Calculated properties

Ir
functional: PBEsol
volume: 14.1 Å3/atom
experimental value: volume 14.15 Å³/atom (diffraction)

L10 GaMn, +3% axial strain along [110] at fixed cross-section
functional: PBEsol
remark: not the ground state; doubtful
strain energy Es: -1.584 meV per atom

Ag2LaNaP2 in P-3m1
functional: r2SCAN
volumetric mass density: 5.786 g/cm³
mean NN distance: 2.710 Å
a-axis length: 4.348 Å
c-axis lattice parameter: 7.705 Å
mean bond length between the Ag site and its 7 nearest neighbours: 2.857 Å

MgNi5Sn in P4/mmm
functional: PET-OMat-S (machine-learned potential)
C44: 66.39 GPa
νH: 0.350

Pd6TiY in Pmm2, in the YTiAu6 lattice
functional: HSE06
DOS within ~0.2 eV of EF: 0.384 states/eV per atom

BiCa2Cu2Sb in P-4m2
functional: PBEsol
ΔEf: -0.56 eV atom⁻¹

Cd5MgS4Te2 in P3m1
functional: PBEsol0
theoretical direct band gap: 1.360 eV

Ag2MgMnO4 in P2/m
functional: PBEsol
volume: 11.6 Å3/atom